First-principles data

SnSrK2S4 (I-42m, No. 121), -1.5% biaxial strain in the (001) plane by HSE -> calculated smallest direct gap 3.524 eV
HfNa2SeO6 (R-3, No. 148), on the lattice of Na2HfTeO6 by HSE -> calculated smallest direct gap 3.260 eV
TaLaO4 (I41/a, No. 88), +2.4% biaxial strain in the (001) plane by HSE -> calculated smallest direct gap 6.399 eV, energy relative to the unstrained structure 12.04 meV per atom, mean in-plane stress σ∥ (positive = tensile) 5.405 GPa
GePb2Si2C4Sn (P1, No. 1) by r²SCAN -> calculated smallest direct gap 0.703 eV
Mg2Cd4TeSSe4 (C2/m), -2.25% biaxial strain in the (001) plane by HSE -> calculated smallest direct gap 0.492 eV, energy relative to the unstrained structure 8.933 meV per atom, mean in-plane stress σ∥ (positive = tensile) -2.893 GPa
AlGa2B2P5 (Cm, No. 8) by LDA -> calculated smallest direct gap 0.309 eV
AgCl (P63mc, No. 186) by M08-HX -> calculated smallest direct gap 5.108 eV; vs experiment: AgCl (Fm-3m): smallest direct gap 5.15 eV
HfTiPtSe6 (P3m1) by HISS (remark: doubtful) -> calculated smallest direct gap 0.861 eV
Sn2Ge2SeTe3 (R3m, No. 160) by HSE -> calculated smallest direct gap 0.671 eV, hole effective mass (harmonic mean over directions) 0.310 m₀
ScGaCu2Te4 (I-4, No. 82) by GW (G0W0 from r2SCAN) -> calculated smallest direct gap 1.614 eV
GaScO3 (R-3c, No. 167) by MS0 -> calculated smallest direct gap 4.295 eV
MgNb2S6 (C2/m), on the lattice of MgV2S6 by LDA -> calculated smallest direct gap 1.294 eV
ZnScPO (P4/nmm, No. 129) by r2SCAN0 -> calculated smallest direct gap 2.927 eV
TiCu4S4 (I-42m, No. 121) by HSE -> calculated smallest direct gap 2.741 eV
W2OF8 (C2/m, No. 12), +2.4% biaxial strain in the (001) plane by HISS -> calculated smallest direct gap 1.747 eV
ZnMgO2 (R3m, No. 160), +1.2% biaxial strain in the (10-10) plane by GLLB-SC -> calculated smallest direct gap 3.780 eV; vs experiment: ZnMgO2 (alloy, P63mc): band gap 4.5 eV (film)
MoO3 (P63, No. 173) by HLE16 -> calculated smallest direct gap 2.492 eV; vs experiment: MoO3 (orthorhombic alpha-MoO3, Pnma): smallest direct gap 3.2 eV (nanostructure, diffuse reflectance spectroscopy)
Ba3As2O8 (R-3m, No. 166), on the lattice of Ba3V2O8 by HSE -> calculated smallest direct gap 6.460 eV
Ga5PSb4 (Imm2, No. 44) by HSE -> calculated smallest direct gap 0.737 eV
Al2GaAs3 (Imm2, No. 44), at 1 GPa by optB86b-vdW -> calculated smallest direct gap 1.505 eV
Ba4PI4Br (C2/m, No. 12), +0.8% biaxial strain in the (100) plane by revPBE0 -> calculated smallest direct gap 3.232 eV
Sn3Mg4GeAs8 (P1, No. 1) by AM05 -> calculated smallest direct gap 0.639 eV
Fr2NaInF6 (Fm-3m) by LDA+SOC -> calculated smallest direct gap 4.449 eV
AgBaSb (P63/mmc, No. 194) by HSE (remark: doubtful: differences from other cells or methods may come from unequal k-meshes, smearings or other settings) -> calculated smallest direct gap 1.105 eV
Zn2HgMg2Se5 (I-4m2, No. 119), at 1 GPa by HISS+SOC -> calculated smallest direct gap 2.210 eV
MgB2GeO6 (R-3, No. 148) by rMGGAC -> calculated smallest direct gap 6.062 eV
AgCuPbSiTe4 (I-4) by OFR2 -> calculated smallest direct gap 1.017 eV
BaO (P42/mnm, No. 136) by r²SCAN -> calculated smallest direct gap 2.222 eV; vs experiment: BaO (NaCl type, Fm-3m): smallest direct gap 3.98 eV (single crystal, 2 K, direct gap at X point)
hexagonal La2O3 (P-3m1) by HSE -> calculated smallest direct gap 5.416 eV; vs experiment: La2O3 (C-form, Ia-3): optical gap 5.6 eV (film, onset of strong absorption, UV absorption edge)
cotunnite-type SnCl2 (Pnma, No. 62) by TPSSh -> calculated smallest direct gap 4.132 eV; vs experiment: band gap 3.9 eV
Ag2SeI4 (I4/m, No. 87) by r2SCANh -> calculated smallest direct gap 2.278 eV
CdPb4STe4 (R-3m, No. 166), +1.6% biaxial strain in the (0001) plane by LDA -> calculated smallest direct gap 0.509 eV